DFT results

We ran DFT-r2SCAN on bismuth iron selenide (BiFeSe) [Pbca] (remark: without LO-TO splitting) and found that its ω_max(Γ) is 202 cm⁻¹.
When Sr5TaN4F2 [Amm2] is calculated with DFT-r2SCAN (remark: has imaginary modes; without LO-TO splitting), the ω_max(Γ) is 784 cm⁻¹.
We ran r²SCAN+U+rVV10 on cobaltous hydroxide (Co(OH)2) [C2/m] (remark: has imaginary modes; without LO-TO splitting) and found that its ω_max(Γ) is 3762 cm⁻¹. Experiment gives Co(OH)2 (P-3m1) a highest zone-centre phonon of 3630 cm⁻¹ (powder, 295 K, infrared absorption).
When cesium gold sulfide (Cs4Au6S5) [P31m] is calculated with r²SCAN+rVV10 (remark: without LO-TO splitting), the ω_max(Γ) is 353 cm⁻¹.
When Sc3AsTe3 [P6_3/m] is calculated with r²SCAN+rVV10 (remark: without LO-TO splitting), the ω_max(Γ) is 282 cm⁻¹.
We ran DFT-r2SCAN on Ruddlesden–Popper NaNdTiO4 [P4/nmm] (remark: has imaginary modes; without LO-TO splitting) and found that its ω_max(Γ) is 906 cm⁻¹.
When magnesium orthogermanate (Mg2GeO4) [Imma] is calculated with DFT-r2SCAN (remark: without LO-TO splitting), the ω_max(Γ) is 713 cm⁻¹. In the lab, Mg2GeO4 (Fd-3m) shows a highest zone-centre phonon of 777 cm⁻¹ (powder, Raman).
We ran r²SCAN+rVV10 on barium lead chloride (Ba3Pb2Cl10) [R-3m] (remark: without LO-TO splitting) and found that its ω_max(Γ) is 201 cm⁻¹.